Simulation summary

Formula	Symmetry	Case	Functional	Remark	Result	observed
CdHgS5Zn3	R3m	(11-20)-oriented surface, film 5.9 angstroms in thickness	DFT (PBE)	-	calculated smallest direct gap 2.317 eV	-
CGe2Si2Sn	P3m1	Sb_Ge (next to 3 Si and 1 Sn), site fraction 1/8	LAK	doubtful: it includes the strain energy of another functional's geometry	substitution energy 1.43 eV	-
ZrGeO4	Cmmm	(100) surface, 13.1 Å film	DFT (PBEsol)	-	electron affinity 6.63 eV	-
2H-Te2W	-	two-dimensional (2D) nanosheet, 4 ML	PBE+SOC	-	mean electron mass 0.42 m_e	-
4H-S2Sn	P6_3mc	two-dimensional (2D) nanosheet, 1 monolayer	HSE06@PBE	-	calculated band gap 2.37 eV	bulk S2Sn (4-layer polytype, P63mc): band gap = 2.22 eV (optical absorption)
Al2AsP	R3m	-	DFT (PBEsol)	-	bulk modulus 79 GPa	-
GeS2Sb2Te2	R3m	two-dimensional (2D) nanosheet, 1 monolayer	optB88-vdW	-	hole mass (harmonic mean over directions) 0.858 m_e	-
alpha-quartz BeF2	-	B_Be, site fraction 1/9	MACE-MPA-0 (machine-learned potential)	-	substitution energy 3.99 eV	-
GeSiO4	P2/c	(001) surface, 7.0 Å film	HSE06@PBE	-	calculated smallest direct gap 4.800 eV	-
C2Hf5N3	R-3m	(100)-oriented surface, film 8.4 angstroms in thickness	DFT (PBE)	-	mean distance to the nearest neighbour 2.142 Å; distance between the film's outermost nuclei 7.381 Å; shortest distance between two atoms 2.004 Å	-
Ge2NiTi	Pmn2_1	-	DFT (PBE)	-	density of states within about 0.2 eV of the Fermi level 0.486 states/eV per atom; shear modulus (Hill average) 37.00 GPa; Young's modulus (Hill average) 99.64 GPa	-
AlGaN2	P3m1	Mn_Al (site 2 of 2), +2% equibiaxial strain parallel to (0001), Mn doping level 25%	PBEsol+U	-	net spin moment of the cell 4 μB; largest spin moment on one atom 4.017 μB	-
AlGaNP	R3m	-	DFT (PBE)	-	volume 15.9 Å³/atom	-
Ti2NbN3	I4/mmm	(001) surface, 19.2 Å film	DFT-LDA	-	work function 3.59 eV	-
B6Y	Pm-3m	-	DFT (PBEsol)	-	lattice constant a 4.075 Å	a = 4.102 Å (CaB6 type, polycrystal, prepared by borothermal method)
LaPd2Sb2	P4/nmm	V_Sb[0] (4-fold site), 30-atom supercell, referenced to the pure elements	r2SCAN+rVV10	doubtful: it includes the strain energy of another functional's geometry	defect formation energy 1.38 eV	-
CdHgTe2	P3m1	(11-20)-oriented surface, film 4.6 angstroms in thickness	DFT (PBEsol)	-	surface energy 0.17 J/m2	-
Ge2Pt	-	(100) slab, about 12 Å thick, with copper in place of the outermost germanium	rev-vdW-DF2	-	density of states within about 0.2 eV of the Fermi level 0.501 states/eV per atom	-
Co2GeSi	P21	(100) surface, 4.5 Å film	DFT (PBE)	doubtful: it includes the strain energy of another functional's geometry	surface energy 1.39 J/m2	-
GeMnNb	P-62m	(10-10)-oriented surface, film 11.0 angstroms in thickness	DFT (PBE)	doubtful: it includes the strain energy of another functional's geometry	surface energy 2.17 J/m2	-
O4RuTi	Cmmm	(010)-oriented surface, film 6.7 angstroms in thickness	DFT (PBE)	-	density of states within about 0.2 eV of the Fermi level 0.504 states/eV per atom; spin polarisation near the Fermi level -33.15 %; largest spin moment on one atom 0.867 μB	-
GaIn5Se3Te3	Cm	-	PET-OMat-S+D3(BJ) (machine-learned potential)	-	shear modulus (Hill average) 13.04 GPa; Young's modulus (Hill average) 33.51 GPa; Poisson's ratio (Hill average) 0.285	-
Au3Pd5	I4/mmm	-	DFT (PBEsol)	-	bulk modulus 195 GPa	-
Ga4S3Se	P3m1	As_S (site 2 of 3), site fraction 1/12	r2SCANh	doubtful	net spin moment of the cell 0.500 μB; largest spin moment on one atom 0.130 μB	-
Bi3SbSe3Te3	Pm	sheet, 1 layer	DFT-LDA	-	mean electron mass 0.10 m_e	-
Ga4In2S5Se	-	two-dimensional (2D) nanosheet	PBE+D3	-	calculated widest gap near the Fermi level 1.905 eV; calculated gap between filled and empty levels 1.905 eV	-
NaFeO2	C2/m	Ca substituting for Na, 1 in 8	r2SCAN meta-GGA	doubtful: it includes the strain energy of another functional's geometry	substitution energy -2.15 eV	-
Sb2SnZn	R3m	(11-20)-oriented surface, film 8.9 angstroms in thickness	DFT (PBEsol)	-	mean distance to the nearest neighbour 2.674 Å; distance between the film's outermost nuclei 7.398 Å; shortest distance between two atoms 2.577 Å	-
N2ScY	P4/mmm	(110)-oriented surface, film 21.3 angstroms in thickness	DFT (PBE)	-	electron affinity 3.15 eV	-
chloromagnesite (Cl2Mg)	-	two-dimensional (2D) nanosheet, 1 monolayer	PBE+D3	-	ionization energy 8.27 eV	-
Ge2Sb2Te5	Cm	Pb_Sb (site 1 of 2), site fraction 1/8	DFT (PBE)	-	calculated gap between filled and empty levels 0.000 eV	-
AsIn4PSb2	Pmm2	V_Sb[0] (site 2 of 2), 32 atoms per supercell	DFT (PBEsol)	doubtful	net spin moment of the cell 0.334 μB; largest spin moment on one atom 0.032 μB	-